{"compound": "ordered In0.625Ga0.375N", "space_group": "Cmm2", "method": "DFT-PBEsol", "lattice constant a [Å]": 6.777, "cell length b [Å]": 6.780, "c [Å]": 9.636, "D_calc [g cm⁻³]": 6.716, "⟨dNN⟩ [Å]": 2.046}
{"compound": "AuSbPI", "space_group": "Pmc21", "system": "external pressure of 4 GPa", "method": "PBE+D3(BJ)", "lattice constant a [Å]": 4.054, "cell length b [Å]": 4.986, "c [Å]": 9.117, "D_calc [g cm⁻³]": 8.589, "⟨dNN⟩ [Å]": 2.623, "shortest center-to-vertex distance in the Au coordination polyhedron [Å]": 2.471}
{"compound": "bayerite (H3AlO3)", "system": "(100) biaxial strain, ε = -2%", "method": "PBE+D3(BJ)", "lattice constant a [Å]": 4.747, "cell length b [Å]": 8.485, "c [Å]": 4.963, "D_calc [g cm⁻³]": 2.672, "⟨dNN⟩ [Å]": 1.110, "shortest center-to-vertex distance in the O coordination polyhedron [Å]": 0.981, "experiment": "unstrained H3AlO3 (phase not stated): density = 2.4 g/cm³ (288 to 298 K)"}
{"compound": "BeZn3Te4", "space_group": "Cm", "system": "ε_[001] = +1%, uniaxial", "method": "DFT-PBE", "lattice constant a [Å]": 14.85, "cell length b [Å]": 8.531, "c [Å]": 7.481, "D_calc [g cm⁻³]": 5.339, "⟨dNN⟩ [Å]": 2.562, "shortest center-to-vertex distance in the Zn coordination polyhedron [Å]": 2.650}
{"compound": "Fe2NiB3", "space_group": "Cmcm", "method": "DFT-PBE", "lattice constant a [Å]": 2.866, "cell length b [Å]": 7.310, "c [Å]": 9.093, "D_calc [g cm⁻³]": 7.072, "⟨dNN⟩ [Å]": 1.964, "shortest center-to-vertex distance in the B coordination polyhedron [Å]": 1.806}
{"compound": "ordered Ge0.25Si0.75", "space_group": "R3m", "system": "(0001) biaxial strain, ε = +1.5%", "method": "DFT-PBE", "lattice constant a [Å]": 3.978, "c [Å]": 19.09, "D_calc [g cm⁻³]": 2.988, "⟨dNN⟩ [Å]": 2.397, "shortest center-to-vertex distance in the Ge coordination polyhedron [Å]": 2.435, "maximum distance from Ge to its first-shell neighbors [Å]": 2.436}
{"compound": "SrCaMg4", "space_group": "P63mc", "system": "-1.5% biaxial strain in the (0001) plane", "method": "DFT-PBEsol", "lattice constant a [Å]": 6.215, "c [Å]": 10.20, "D_calc [g cm⁻³]": 2.189, "⟨dNN⟩ [Å]": 3.271, "shortest center-to-vertex distance in the Mg coordination polyhedron [Å]": 3.073, "maximum distance from Mg to its first-shell neighbors [Å]": 3.141}
{"compound": "ZrW2MoN4", "space_group": "P2/m", "system": "+1.6% uniaxial strain along [100]", "method": "DFT-PBEsol", "lattice constant a [Å]": 5.067, "cell length b [Å]": 2.867, "c [Å]": 5.751, "D_calc [g cm⁻³]": 12.14, "⟨dNN⟩ [Å]": 2.175, "shortest center-to-vertex distance in the Zr coordination polyhedron [Å]": 2.260}
{"compound": "Ga2AlB3P6", "space_group": "P3m1", "method": "rev-vdW-DF2", "lattice constant a [Å]": 3.243, "c [Å]": 22.42, "D_calc [g cm⁻³]": 3.128, "⟨dNN⟩ [Å]": 2.197}
{"compound": "SnSi3O8", "space_group": "Cmmm", "system": "Cmmm order", "method": "DFT-PBEsol", "lattice constant a [Å]": 6.039, "cell length b [Å]": 6.221, "c [Å]": 5.673, "D_calc [g cm⁻³]": 5.156, "⟨dNN⟩ [Å]": 1.809}
{"compound": "Pd3Ni4", "space_group": "R3m", "system": "FM state", "method": "DFT-PBEsol", "lattice constant a [Å]": 2.622, "c [Å]": 43.69, "D_calc [g cm⁻³]": 10.61, "⟨dNN⟩ [Å]": 2.519}
{"compound": "ordered In0.25Ga0.75P", "space_group": "R3m", "method": "DFT-PBEsol", "lattice constant a [Å]": 3.918, "c [Å]": 38.56, "D_calc [g cm⁻³]": 4.352, "⟨dNN⟩ [Å]": 2.371}
{"compound": "Pb2ZrTiO6", "space_group": "Pmm2", "system": "+0.75% uniaxial strain along [100]", "method": "DFT-PBEsol", "lattice constant a [Å]": 4.038, "cell length b [Å]": 7.928, "c [Å]": 4.252, "D_calc [g cm⁻³]": 7.925, "⟨dNN⟩ [Å]": 2.034, "shortest center-to-vertex distance in the Zr coordination polyhedron [Å]": 1.966}
{"compound": "Ta2Nb4C3", "space_group": "P-3m1", "method": "DFT-PBE", "lattice constant a [Å]": 3.131, "c [Å]": 14.95, "D_calc [g cm⁻³]": 10.07, "⟨dNN⟩ [Å]": 2.196}
{"compound": "Hf2CSi", "space_group": "R-3m", "system": "(0001) biaxial strain, ε = -1%", "method": "DFT-PBE", "lattice constant a [Å]": 3.264, "c [Å]": 20.11, "D_calc [g cm⁻³]": 10.66, "⟨dNN⟩ [Å]": 2.407, "shortest center-to-vertex distance in the Si coordination polyhedron [Å]": 2.806, "maximum distance from Si to its first-shell neighbors [Å]": 2.806}
{"compound": "potassium tetrabromopalladate", "space_group": "P4/mmm", "method": "DFT-PBEsol", "lattice constant a [Å]": 7.342, "c [Å]": 4.298, "D_calc [g cm⁻³]": 3.614, "⟨dNN⟩ [Å]": 2.702, "experiment": "a = 7.409, c = 4.309 Å (X-ray diffraction), density = 3.559 g/cm³"}